First-principles data

[r²SCAN+rVV10] Ca2 La1 O6 Ta1 (space group R-3): volume = 14.3 Å3/atom
[PET-OMat-S (machine-learned potential)] Br6 Cs1 Mg1 Sb1 (space group P312), at p = 1.5 GPa: volume = 36.8 Å3/atom
[r2SCAN] AlBNP (space group Pmm2), +2.4% uniaxial strain along [001]: volume = 11.3 Å3/atom
[r2SCAN] Al5 As4 Ga3 Sb4 (space group R3m): volume = 26.0 Å3/atom
[PBEsol] MgAl2O4 spinel (space group Fd-3m), +1.6% uniaxial strain along [110]: volume = 9.6 Å3/atom [measured: unstrained MgAl2O4 (Fd-3m): volume 9.45 Å³/atom (diffraction)]
[LDA] Cd1 O3 Sn1 (space group R3c): volume = 12.3 Å3/atom
[optB88-vdW] CaC2-III: volume = 16.2 Å3/atom [measured: CaC2 (P-1): volume 16.32 Å³/atom (diffraction)]
[rev-vdW-DF2] Br2 Pt1 Te1 (space group P21/m): volume = 29.2 Å3/atom
[B1WC] LiInAs (space group P-3m1): volume = 22.2 Å3/atom
[HSE06] Sb1 Sc1 Te1 (space group P4/nmm): volume = 26.9 Å3/atom
[LDA] hcp Au (space group P63/mmc), +1% uniaxial strain along [11-20]: volume = 16.7 Å3/atom [measured: unstrained Au (P63/mmc): volume 17.77 Å³/atom (diffraction)]
[PBEsol] Cd1 Cl6 Cs1 Tl1 (space group P312): volume = 33.9 Å3/atom
[MACE-MPA-0 (machine-learned potential)] Li1 S2 Se1 V1 (space group Cm) (remark: doubtful: it relaxed to a cell whose proportions differ from the given one's by over 8%): volume = 24.2 Å3/atom
[PET-OMat-S+D3(BJ) (machine-learned potential)] Al1 Ga1 P2 (space group P-4m2), superlattice, 3/3 stacking: volume = 20.2 Å3/atom
[r²SCAN+D3(BJ)] wurtzite AlSb (space group P63mc): volume = 29.1 Å3/atom [measured: AlSb (F-43m): volume 28.86 Å³/atom (diffraction)]
[HSE12] Al1 Au1 Se4 Si1 (space group I-4): volume = 24.2 Å3/atom
[PBEsol+U] Ba3 O1 S4 Ti1 (space group R3m): volume = 28.5 Å3/atom
[rev-vdW-DF2] Ge2 Pd1 Pt1 Ti2 (space group P-4m2): volume = 17.7 Å3/atom
[HSE06] Al3 Mg2 Rh1 (space group R-3m): volume = 16.7 Å3/atom
[PBEsol] Ba1 Cu2 Rh1 (space group R-3m): volume = 20.9 Å3/atom
[r²SCAN+D3(BJ)-ATM] As2 In5 P2 Sb1 (space group Cm), uniaxial strain ∥ [100]: +1.6%: volume = 28.5 Å3/atom
[OFR2] I1 O4 Sb3 (space group P4/mmm): volume = 17.3 Å3/atom
[r2SCAN] CdGa4Bi4Se (space group R3m): volume = 31.4 Å3/atom
[PBEsol] AgScZr2 (space group Pmm2): volume = 20.8 Å3/atom